| formula | space group | system | expt. | functional | V/N [Å³ per atom] |
|---|---|---|---|---|---|
| t-ZrO2 | - | under biaxial strain of +0.75% in the (110) plane | unstrained ZrO2 (P42/nmc): volume 11.16 Å³/atom (diffraction) | GGA-PBE | 11.7 |
| TaSi3C4 | P3m1 | - | - | GGA-PBEsol | 11.3 |
| ordered In0.25Ga0.75P | P3m1 | - | - | LDA | 21.0 |
| Ga3AlP4 | Pmm2 | -1% uniaxial strain along [001] | - | GFN1-xTB (tight binding) | 22.1 |
| CdAg | Pm-3m | - | volume 18.46 Å³/atom (diffraction) | LDA | 17.3 |
| CuPt-ordered In2AsSb | R3m | - | - | GGA-PBE | 33.0 |
| CuAu-ordered Ga2AsSb | P-4m2 | - | - | LDA | 24.9 |
| FeCo2NiB2 | Fmm2 | under biaxial strain of -1% in the (100) plane | - | PET-OMat-S (machine-learned potential) | 8.7 |